[GGA-PBE] hcp Al (P63/mmc), -1.6% biaxial strain in the (0001) plane: volume = 16.3 Å3/atom [measured: unstrained Al (Fm-3m): volume 16.41 Å³/atom (diffraction)]
[PET-MAD-S 1.6 (machine-learned potential)] rhombohedral As1 Ca2 I1 (R3̄m): volume = 31.1 Å3/atom [measured: volume 31.10 Å³/atom (diffraction)]
[PET-OMAD-S (machine-learned potential)] rock-salt potassium bromide: volume = 35.1 Å3/atom [measured: volume 35.94 Å³/atom (diffraction)]
[PET-OMat-S+D3(BJ) (machine-learned potential)] zinc-blende ZnS (F4̄3m): volume = 19.5 Å3/atom [measured: volume 19.78 Å³/atom (diffraction)]
[GGA-PBE] RbLiTe2 (P63/mmc), at 1.5 GPa: volume = 35.6 Å3/atom
[GGA-PBEsol] triclinic Nb1 Se5 Ta1 (P1): volume = 26.0 Å3/atom
[GGA-PBE] tetragonal Al1 Ga1 Sb2 (P4̄m2): volume = 30.3 Å3/atom
[PET-OMat-S (machine-learned potential)] orthorhombic Hf1 Si4 V2 Zr1 (Pmm2), 4 GPa: volume = 15.3 Å3/atom
[DFT-LDA] monoclinic carbon dioxide (CO₂) (C2): volume = 9.0 Å3/atom [measured: CO2 (Pa-3): volume 14.82 Å³/atom (150 K, diffraction)]
[GGA-PBEsol] tetragonal Cd1 Pb1 S1 Se1 (P4/mmm): volume = 24.2 Å3/atom
[GFN1-xTB (tight binding)] orthorhombic As1 Ga3 P2 (Imm2): volume = 22.9 Å3/atom
[GGA-PBEsol] LuYZrTa (Pmm2), at 8 GPa: volume = 21.6 Å3/atom
[MACE-MPA-0 (machine-learned potential)] trigonal Cu2 Ga1 In1 O4 (P3̄m1), -1% uniaxial deformation along [0001]: volume = 12.9 Å3/atom
[r²SCAN] monoclinic C1 Hf1 N1 Zr1 (Cm): volume = 12.3 Å3/atom
[DFT-LDA] hexagonal Al1 As1 B1 N1 (P6̄m2): volume = 16.4 Å3/atom
[DFT-LDA] B27 titanium monosilicide, +1% uniaxial deformation along [010]: volume = 14.2 Å3/atom